Simulation summary

Within r2SCAN+U, LiFeCrO4 (space group Pnma) is found to have a calculated E_g (direct) of 1.33 eV.
inverse trirutile Cr2TeO6 was studied in HSE, where its calculated E_g (direct) equals 3.63 eV, its density equals 5.85 g/cm³ and its signed distance to the hull of all other phases (positive above) equals -129 meV per atom.
Cu2SiSe2S (space group Cc) was studied in HSE, where its calculated E_g (direct) equals 1.74 eV, its calculated energy gap including spin-orbit interaction equals 1.72 eV, its density equals 4.83 g/cm³ and its signed distance to the hull of all other phases (positive above) equals 30 meV per atom.
Within r²SCAN, ZnV2O6 (space group Cmce) is found to have a calculated E_g (direct) of 2.62 eV. When ZnV2O6 (C2/m) is measured, the smallest direct gap is 2.6 eV (powder, diffuse reflectance).
Within HSE, In2SiO5 (space group P-1, no. 2) is found to have a calculated E_g (direct) of 4.25 eV and a calculated energy gap including spin-orbit interaction of 4.17 eV.
Within HSE, LaPr2BiO4I4 (space group P4mm) (remark: 4f levels left out) is found to have a calculated E_g (direct) of 3.88 eV and a calculated energy gap including spin-orbit interaction of 3.03 eV.
4H-AlN was studied in HSE, where its calculated E_g (direct) equals 5.57 eV. In the lab, AlN (4H, P63mc) shows a band gap of 5.9 eV (film, 298 K, approximate value, epitaxial layer on 4H-SiC, reflectance spectra).
Al3TeS2 (space group Cm, no. 8) was studied in HSE, where its calculated E_g (direct) equals 2.31 eV and its calculated energy gap including spin-orbit interaction equals 2.19 eV.
Within HSE, Y3AlO6 (space group Cmc2_1, no. 36) is found to have a calculated E_g (direct) of 6.21 eV and a calculated energy gap including spin-orbit interaction of 6.07 eV.
Li2Al2TiSi3O12 (space group P21) was studied in HSE, where its calculated E_g (direct) equals 6.30 eV.
Na4CaPbIn2SeS7 (space group Pm, no. 6) was studied in HSE, where its calculated E_g (direct) equals 0.80 eV and its calculated energy gap including spin-orbit interaction equals 0.54 eV.
BiVWO7 (space group P2_1, no. 4) was studied in HSE, where its calculated E_g (direct) equals 3.02 eV and its calculated energy gap including spin-orbit interaction equals 2.62 eV.